First-principles data

## AlB7N6P2 in Cm, No. 8, pressurized to 1.5 GPa
mBJ results
calculated bandgap: 1.82 eV

## α-PbF2 in Pnma
DFT (PBEsol) results
calculated bandgap: 4.22 eV
observed: PbF2 (cubic, Fm-3m): band gap 5.0 eV

## tetragonal zirconium dioxide, shear strain of +1.12% between the [110] and [001] directions
GLLB-SC results
calculated bandgap: 7.21 eV
observed: unstrained ZrO2 (tetragonal, P42/nmc): band gap 5.8 eV

## Au2AgSb in P-6m2, No. 187
WC results
calculated bandgap: 0.00 eV

## PbSi3C4 in Amm2, Pm order
GFN1-xTB (tight binding) results
calculated bandgap: 1.59 eV

## LaScHf2O7 in C2, +1.6% uniaxial strain along [010], other dimensions held
DFT (PBEsol) results
calculated bandgap: 4.13 eV

## lutetium niobate (LuNbO4) in P-4m2, No. 115, fixed ScNbO4 cell
DFT (PBEsol) results
remark: doubtful
calculated bandgap: 1.70 eV

## GdYO2 in R3m, No. 160, +2% isotropic strain within the (0001) plane
revPBE results
calculated bandgap: 0.00 eV

## WMoTe4 in P-6m2, No. 187
HSE06@PBE results
calculated bandgap: 1.14 eV

## Nb4Te3SSe4, sheet, +3.2% uniaxial strain along a shortest lattice vector
DFT (r2SCAN) results
calculated bandgap: 0.00 eV

## alpha-Zn3P2 in P42/nmc
HSE06@PBE results
calculated bandgap: 1.02 eV
observed: band gap 1.5 eV (tetragonal, direct)

## NaMg14Nb in P-6m2, No. 187
LDA (VWN) results
calculated bandgap: 0.00 eV

## Sc3InN4 in C2/m, No. 12
HSEsol results
calculated bandgap: 1.99 eV

## CaPb2 in P6_3/mmc, No. 194, -3% biaxial (0001) strain at constant perpendicular cell length
DFT (PBEsol) results
calculated bandgap: 0.00 eV

## Pt2SnSi in Pmn21, -1% biaxial strain in the (001) plane
DFT (r2SCAN) results
calculated bandgap: 0.00 eV

## GaBNSb in R3m, No. 160
rev-vdW-DF2 results
calculated bandgap: 0.00 eV

## InNO4 in P3_221, No. 154
GLLB-SC results
calculated bandgap: 3.84 eV

## stishovite (SiO2) in P42/mnm
HSEsol results
calculated bandgap: 7.17 eV
observed: optical gap 8.75 eV (single crystal, 290 K, optical absorption threshold)

## Zn4SSe3 in Cm, No. 8, ordered Cm structure with 46% unlike-atom pairs
HSE06@PBE results
calculated bandgap: 2.48 eV

## Cd2SSe in Cm, No. 8, ordered Cm structure with 44% unlike-atom pairs
HSE06@PBE results
calculated bandgap: 1.53 eV

## Al2SeS in P-3m1, No. 164
GW (G₀W₀@PBE) results
calculated bandgap: 2.12 eV

## MgCdZn2O4 in Pm, No. 6
PBE0@PBE results
calculated bandgap: 3.05 eV

## Ti2HfCN2 in P3m1, +1% biaxial strain in the (0001) plane
vdW-DF2 results
calculated bandgap: 0.00 eV

## SnGeSi2O8 in Cmm2, No. 35, under uniaxial strain of -2% in the [100] direction
HSE06@PBE results
calculated bandgap: 4.11 eV